{"formula": "AlGa4NP4", "sg": "R3m", "case": "-1.5% biaxial strain in the (0001) plane", "xc": "HSE06 hybrid DFT", "calculated bandgap energy [eV]": 0.85}
{"formula": "tetragonal nickel(II) oxide", "sg": "I4/m, tetragonal", "case": "lattice parameters set to SnO values", "xc": "r2SCAN+rVV10", "calculated bandgap energy [eV]": 0.00, "experimental value": "unstrained NiO (rocksalt (cubic), Fm-3m): band gap = 4.3 eV"}